Computed values

| formula | space group | functional | volume per atom [Å³/atom] | experiment |
|---|---|---|---|---|
| H$_{3}$KSi | R3m, #160 | r2SCAN meta-GGA | 18 | H3KSi (Pnma): volume = 16.26 Å³/atom (diffraction) |
| Ca2N3 | R-3m | DFT (PBE) | 16 | - |